vdW-DF-cx predicts that monoclinic ordered GeSe0.75Te0.25 (Pm) (ε_biax = -1% in the (001) plane) has a total energy per atom referenced to zero strain of 1.791 meV per atom and an average in-plane normal stress (+ tensile, − compressive) of -1.099 GPa. SevenNet-l3i5+D3(BJ) (machine-learned potential) gives CdI2-type SnSe2 a polycrystalline shear modulus in the Voigt-Reuss-Hill approximation of 15.18 GPa, a Young's modulus (Voigt–Reuss–Hill average) of 38.94 GPa, an elastic tensor component C11 of 81.51 GPa, an elastic tensor component C12 of 32.58 GPa, an elastic tensor component C13 of 16.79 GPa and an elastic tensor component C33 of 25.65 GPa. PBE+U gives trigonal F6 Sr1 Tl1 V1 (P-31c) a magnetic moment of 0.22 μB per atom. r²SCAN gives rhombohedral ordered CdSe0.5Te0.5 (R3m) an average volume per atom of 32.0 Å^3/atom. PET-MAD-S 1.6 (machine-learned potential) gives tetragonal ordered Ga0.25In0.25Al0.5N (P4/mmm) (external pressure of 8 GPa) an average volume per atom of 9.5 Å^3/atom. GGA-PBEsol gives fluorite ZrO2 an average volume per atom of 10.9 Å^3/atom. Measurements on ZrO2 (Fm-3m) find a volume of 11.34 Å³/atom (diffraction). HSEsol gives Ti2N2O (Cmc21) a computed direct band gap of 3.286 eV. TPSS gives TaTe4 (P4/mcc) (remark: doubtful: it includes the strain energy of another functional's geometry) an E_f of -0.27 eV per atom.